DFT results

| Compound | Symmetry | System | Functional | Remark | Result | experiment |
|---|---|---|---|---|---|---|
| Al4InAsPSb3 | No. 8 | - | r2SCAN-L | doubtful | electron effective mass 0.25 m_0 | - |
| Pb2HgSSe2 | P3m1 | on the lattice of Cd2HgSSe2 | GGA-PBEsol | doubtful: a control may not isolate what it is meant to, or may not be quite as described | calculated bandgap 0.00 eV | - |
| Ga2ZnIr2Mg | No. 164 | - | HSE | - | lowest zone-center optical phonon frequency (negative if imaginary) 66.58 1/cm | - |
| Si4GeSn3 | No. 8 | under uniaxial strain of -2% in the [100] direction | r²SCAN | - | a 8.176 Å; lattice parameter b 8.289 Å; length of lattice vector c 5.966 Å; ρ_calc 4.445 g cm⁻³; average nearest-neighbor distance 2.475 Å; minimum first-shell coordination distance d_min of Sn 2.561 Å | - |
| MgPb2S3 | No. 164 | - | PET-OMat-S (machine-learned potential) | - | lowest zone-center optical phonon frequency (negative if imaginary) 51.67 1/cm; isotropic average of the lattice thermal conductivity tensor at room temperature 1.296 W/m-K; lattice thermal conductivity perpendicular to the c axis at room temperature 1.208 W/m-K; lattice thermal conductivity κ_L along c at room temperature 1.472 W/m-K; average lattice thermal conductivity of the isotopically pure crystal at room temperature 1.298 W/m-K | - |
| ZnCdGeSe4 | No. 82 | under uniaxial strain of -2.4% in the [100] direction | r²SCAN | without LO-TO splitting | maximum zone-center phonon frequency (no LO-TO splitting) 282 1/cm | - |
| Pt4HfYGe2 | No. 187 | - | PET-OMat-S (machine-learned potential) | - | arithmetic mean of the Voigt and Reuss shear moduli 51.96 GPa; VRH Young's modulus 140.3 GPa; elastic tensor component C11 239.0 GPa; elastic tensor component C12 164.8 GPa; elastic tensor component C13 95.18 GPa; elastic tensor component C33 224.9 GPa | - |
| Zn3Hf | No. 221 | - | GGA-PBEsol | without LO-TO splitting | maximum zone-center phonon frequency (no LO-TO splitting) 195 1/cm | - |
| TiHfCN | No. 160 | same cell size and shape as VTiCN | HSE | - | density of states within about 0.2 eV of the Fermi energy 0.188 states/eV per atom; Fermi-surface average of v_F 9.744 10⁵ m/s | - |
| Sc3N2 | No. 164 | - | HSE | - | bulk modulus K 133 GPa | - |
| wurtzite CdS | P63mc | +2% uniaxial strain along [0001], other dimensions held | DFT-LDA | - | calculated smallest direct gap 0.840 eV | unstrained CdS (wurtzite, P63mc): band gap 2.42 eV (at Γ) |
| tungstenite (tungsten disulfide) | No. 194 | (0001) in-plane biaxial strain of +0.75% | GFN1-xTB (tight binding) | doubtful: it relaxed to a cell whose proportions differ from the given one's by over 8% | average volume per atom 17.3 Å³/atom | unstrained WS2 (P63/mmc): volume 17.68 Å³/atom (diffraction) |
| ZnPt2In | Pmm2 | +0.5% biaxial strain in the (010) plane | r²SCAN | - | a 2.916 Å; lattice parameter b 4.603 Å; length of lattice vector c 4.804 Å; ρ_calc 14.69 g cm⁻³; average nearest-neighbor distance 2.735 Å; minimum first-shell coordination distance d_min of In 2.768 Å | - |
| rock-salt ScS | Fm-3m | +2.4% uniaxial strain along [110] | PET-OMat-S (machine-learned potential) | without LO-TO splitting | maximum zone-center phonon frequency (no LO-TO splitting) 307 1/cm | - |
| PdPtHf2 | No. 123 | - | HSE | - | calculated bandgap 0.00 eV | - |
| Hg2Zn2SeTe3 | No. 156 | (10-10) in-plane biaxial strain of -1.6% | PET-MAD-S 1.6 (machine-learned potential) | - | lowest zone-center optical phonon frequency (negative if imaginary) 20.02 1/cm | - |
| Al3Cu3Ni2 | No. 189 | - | optB88-vdW | - | E_form -0.37 eV per atom | - |
| cuprous chromite | No. 63 | 4.5 GPa | r²SCAN | - | highest phonon frequency at q = 0 for the cell used in the calculation 764.4 1/cm; largest local magnetic moment (spin contribution) 2.528 μ_B | CuCrO2 (R-3m) at ambient pressure: ordered moment 2.8 μB (single crystal, for Cr, 5 K, neutron diffraction) |
| TiGeO4 | No. 119 | (110) in-plane biaxial strain of -3.6% | SevenNet-l3i5 (machine-learned potential) | without LO-TO splitting | maximum zone-center phonon frequency (no LO-TO splitting) 705 1/cm | - |
| WSc | No. 129 | same cell size and shape as TiW | r²SCAN | without LO-TO splitting | maximum zone-center phonon frequency (no LO-TO splitting) 312 1/cm | - |
| hexagonal tungsten carbide | - | (11-20) in-plane biaxial strain of +1.5% | OFR2 | - | density of states within about 0.2 eV of the Fermi energy 0.139 states/eV per atom; ΔE vs. the undeformed cell 12.17 meV per atom; average in-plane stress (σ_xx + σ_yy)/2 (tensile > 0) 12.83 GPa | - |
| orthorhombic calcium zirconate | - | - | r2SCAN+D3(BJ)-ATM | - | average volume per atom 12.8 Å³/atom | volume 12.87 Å³/atom (diffraction) |
| Mo5Lu | No. 123 | under uniaxial strain of -1% in the [100] direction | r²SCAN | - | lowest zone-center optical phonon frequency (negative if imaginary) 67.75 1/cm | - |
| NdCsSe2 | No. 166 | - | GGA-PBEsol | - | magnetization M 0.75 Bohr magnetons per atom | - |
| Cu2SrBaAs2 | No. 164 | - | MACE-MPA-0 (machine-learned potential) | - | lowest zone-center optical phonon frequency (negative if imaginary) 73.75 1/cm | - |
| TaCrSrBaO6 | No. 216 | - | PBEsol+U | not the ground state | largest local magnetic moment (spin contribution) 2.771 μ_B | - |
| Ru4FeMnTa2 | No. 139 | - | PET-OMat-S (machine-learned potential) | - | arithmetic mean of the Voigt and Reuss shear moduli 97.65 GPa; VRH Young's modulus 258.0 GPa; highest phonon frequency at q = 0 for the cell used in the calculation 247.7 1/cm; polycrystalline Poisson's ratio ν (Hill average) 0.321; longitudinal wave speed c_L in a polycrystal 5.475 km s⁻¹; aggregate shear-wave velocity V_S 2.811 km s⁻¹ | - |
| AuAgBa2O4 | No. 12 | - | HSE | - | electron effective mass 0.72 m_0 | - |
| In2Al3P4Sb | R3m | - | HSE | - | calculated bandgap 1.26 eV | - |
| Rh2BaGeAs | No. 107 | (001) in-plane biaxial strain of +3% | r²SCAN | - | a 4.218 Å; length of lattice vector c 12.44 Å; ρ_calc 7.360 g cm⁻³; average nearest-neighbor distance 2.658 Å; minimum first-shell coordination distance d_min of Ba 3.482 Å; distance from barium to the furthest atom in its first coordination sphere 4.218 Å | - |
| CaAg3B | P-6m2 | - | MACE-MPA-0 (machine-learned potential) | - | lowest zone-center optical phonon frequency (negative if imaginary) 40.90 1/cm | - |
| MgLaPdSi2 | I-4m2 | - | r2SCAN+rVV10 | - | average volume per atom 19.2 Å³/atom | - |